| formula | symmetry | case | functional | cell volume per atom [A^3/atom] | observed |
|---|---|---|---|---|---|
| corundum-type Mg4Ta2O9 | - | - | r²SCAN | 10.7 | volume = 10.82 Å³/atom (diffraction) |
| ordered Mg0.4Zn0.6O | #8 | -1.2% biaxial strain in the (001) plane | GGA-PBEsol | 11.7 | - |
| HfSn3S7Se | #156 | at 1.5 GPa | PBE+D3(BJ) | 21.7 | - |
| InAuNiSn | #156 | - | MACE-MPA-0 (machine-learned potential) | 20.4 | - |
| Ni3In4 | #139 | - | LDA | 15.8 | - |
| GaB5N6 | #189 | -2.4% biaxial strain in the (11-20) plane | r2SCAN+D3(BJ) | 9.2 | - |
| AlB3As4 | #187 | - | PBE+D3(BJ) | 19.5 | - |
| ordered In0.5Al0.5P0.5As0.5 | #156 | - | TPSS | 24.6 | - |
| Nb2W3C2N3 | Pm | - | TPSS | 10.6 | - |
| Heusler MgNi2In | - | - | optB88-vdW | 14.7 | - |
| Ta2Se5 | #65 | at 2 GPa | GGA-PBE | 27.8 | - |
| γ-Co2SiO4 | - | +1% uniaxial strain along [001] | rigid-ion Morse (force field) | 9.7 | unstrained Co2SiO4 (Pnma): volume = 10.51 Å³/atom (2 K, diffraction) |
| HfCoNiSi2 | #119 | - | GGA-PBEsol | 13.1 | - |
| ordered Hf0.375Ti0.625Si | #25 | at 10 GPa | r²SCAN | 14.5 | - |
| T1-phase NaNbO3 | Cmcm | -3% biaxial strain in the (001) plane | GGA-PBEsol | 11.2 | unstrained NaNbO3 (Pbcm): volume = 11.88 Å³/atom (diffraction) |
| Cd3ZnS4 | Cm | +2.4% uniaxial strain along [100] | MACE-MPA-0 (machine-learned potential) | 24.8 | - |
| β-Ge3N4 | - | +1.5% biaxial strain in the (0001) plane | PET-MAD-S 1.6 (machine-learned potential) | 12.6 | - |
| hexagonal La2O2S | #164 | -1.2% biaxial strain in the (10-10) plane | GGA-PBE | 19.9 | unstrained La2O2S (P-3m1): volume = 19.70 Å³/atom (diffraction) |
| spinel CdCr2O4 | - | - | GGA-PBEsol | 11.3 | volume = 11.34 Å³/atom (diffraction) |
| In6SbAs5 | #156 | - | GGA-PBE | 31.0 | - |
| CdZn2SeTe2 | #8 | - | Stillinger-Weber (force field) | 28.1 | - |
| ordered VS0.5Se1.5 | #156 | - | PBE+D3(BJ) | 18.5 | - |
| HfMoS5 | #107 | at 2 GPa | GGA-PBE | 33.6 | - |
| CsW3Cl9 | #147 | - | PET-MAD-S 1.6 (machine-learned potential) | 26.1 | - |